Calculated properties

Crystal, Symmetry, System, lab value, Theory, Remark, Atomic volume [A^3/atom]
ScZnAlO4, "R3m, No. 160", +1% (0001) biaxial strain, -, PBE, -, 11.3
AlB3N4, Imm2, -, -, GFN1-xTB (tight binding), doubtful: it relaxed to a cell whose proportions differ from the given one's by over 8%, 11.6
Ga3P2N, "Cmc2_1, No. 36", -, -, vdW-DF-cx, -, 17.3
SiGe2, "P3m1, No. 156", -, -, PET-OMAD-S (machine-learned potential), -, 21.8
fluorite HfH2, "Fm-3m, No. 225", -, HfH2 (I4/mmm): volume = 8.79 Å³/atom (diffraction), SevenNet-l3i5 (machine-learned potential), -, 8.8
bcc Mo, -, -, volume = 15.57 Å³/atom (diffraction), r2SCAN, -, 15.7
Na4CdTl3, "P-4m2, No. 115", -3% (100) biaxial strain, -, PET-OMAD-S (machine-learned potential), -, 24.0
Cd3SSe2, "P3m1, No. 156", -, -, Stillinger-Weber (force field), -, 26.7
face-centered cubic Pd, -, +2% (001) biaxial strain, unstrained Pd (Fm-3m): volume = 14.75 Å³/atom (diffraction), MEAM (force field), -, 14.8
B3PAs2, "Imm2, No. 44", -, -, PET-MAD-S 1.6 (machine-learned potential), -, 13.0
HfMoN2, P-6m2, -3% biaxial strain in the (0001) plane, -, PBE, -, 12.2
Pt3Hg, Pm-3m, -0.8% biaxial strain in the (111) plane, -, SCAN, -, 15.9
NiFe, "R-3m, No. 166", +0.5% (0001) biaxial strain, unstrained NiFe (P4/mmm): volume = 11.49 Å³/atom (diffraction), EAM (force field), -, 11.3
Sn2Si4CGe5, "Cm, No. 8", at a pressure of 4 GPa, -, GFN1-xTB (tight binding), "doubtful: the cells may differ in a second way, such as a distortion that only some of them made, so their differences needn't come from the stated change", 20.5
B27 FeB, -, -, "volume = 8.23 Å³/atom (300 K, diffraction)", PBE, -, 8.0
epsilon-Bi2O3, "Pccn, No. 56", -0.5% (100) biaxial strain, "unstrained Bi2O3 (Pccn): volume = 17.62 Å³/atom (293 K, diffraction)", CHGNet 0.3.0 (machine-learned potential), doubtful: it relaxed to a cell whose proportions differ from the given one's by over 8%, 17.2
vacancy-ordered double perovskite Rb2SnCl6, Fm-3m, -1.5% uniaxial strain along [110], unstrained Rb2SnCl6 (Fm-3m): volume = 28.94 Å³/atom (diffraction), PBEsol, -, 28.4
YGa7N8, "Cmmm, No. 65", -, -, SevenNet-0 (machine-learned potential), -, 10.4
MgZrOs2C4, "P4mm, No. 99", +1% (110) biaxial strain, -, PBE, -, 12.4
K2AgLuCl6, Fm-3m, -, -, r2SCAN, -, 28.9
Ti3V3GaGe, "R3, No. 146", -, -, PBE, -, 14.9
AlCu, "P-6m2, No. 187", +2.4% (0001) biaxial strain, unstrained AlCu (C2/m): volume = 14.03 Å³/atom (diffraction), PBEsol+D3(BJ)-ATM, -, 13.2
SiO2, C2, -, SiO2 (P3221): volume = 12.56 Å³/atom (diffraction), PBE, -, 17.5
Mg2AsCl, "R3m, No. 160", +3% (0001) biaxial strain, -, PET-OMat-S+D3(BJ) (machine-learned potential), -, 26.1
In2GaSb3, I-4m2, -, -, LDA, -, 31.3
half-Heusler CoMnSb, "F-43m, No. 216", -, -, CHGNet 0.3.0 (machine-learned potential), -, 16.7
MgCl2, "I-42d, No. 122", -, MgCl2 (P-3m1): volume = 22.68 Å³/atom (diffraction), MACE-MPA-0 (machine-learned potential), -, 33.5
ThCu2, "P6/mmm, No. 191", -, volume = 19.02 Å³/atom (diffraction), LDA, -, 18.0
α-LiAlO2, -, -, "LiAlO2 (P41212): volume = 10.43 Å³/atom (345 K, diffraction)", PBEsol, -, 8.2
ordered Ba1.5Sr0.5CoO3, "Cc, No. 9", -, -, PBE+U, -, 17.2
Al5C3N, "P6_3/mmc, No. 194", -, Al5C3N (P63mc): volume = 11.22 Å³/atom (diffraction), PET-MAD-S 1.6 (machine-learned potential), -, 11.2
KScHf2O6, Amm2, -, -, PBEsol, -, 13.5